Calculated properties

PdRb$_2$H$_2$ (space group I4/mmm, no. 139)
functional: EV93
mean electronic relative permittivity: 4.464
long-wavelength refractive index (mean over directions): 2.113

tin disulfide (space group I$\bar{4}$2d, no. 122)
functional: r²SCAN
mean electronic relative permittivity: 5.028
long-wavelength refractive index (mean over directions): 2.242
birefringence (extraordinary less ordinary index): 0.070
measured: SnS2 (CdI2 type, P-3m1): size of the birefringence 0.69 (single crystal, at 690 nm); SnS2 (P-3m1): electronic permittivity 7.6 (in the basal plane), refractive index 2.85 (in the basal plane)

Al$_2$MgSe$_3$S (space group Cm, no. 8)
functional: r2SCAN+D3(BJ)-ATM
mean electronic relative permittivity: 4.790
long-wavelength refractive index (mean over directions): 2.188

Ca$_4$H$_6$BrCl (space group C2/m, no. 12), +1.5% biaxial strain in the (010) plane, other dimensions held
functional: HLE16
mean electronic relative permittivity: 4.087
long-wavelength refractive index (mean over directions): 2.022

Au$_2$K$_2$I$_3$Cl (space group Cm, no. 8)
functional: GGA-PBEsol
mean electronic relative permittivity: 2.768
long-wavelength refractive index (mean over directions): 1.664

NbTaAu$_2$Ag$_4$Se$_4$S$_4$ (space group Pmm2, no. 25)
functional: r²SCAN
mean electronic relative permittivity: 5.477
long-wavelength refractive index (mean over directions): 2.340

InAgMg$_2$Se$_4$ (space group I$\bar{4}$2m, no. 121), at 3 GPa
functional: r2SCAN+D4
mean electronic relative permittivity: 5.612
long-wavelength refractive index (mean over directions): 2.369

YInGaAlAs4 (space group Pm)
functional: r²SCAN
remark: doubtful
mean electronic relative permittivity: 10.09
long-wavelength refractive index (mean over directions): 3.176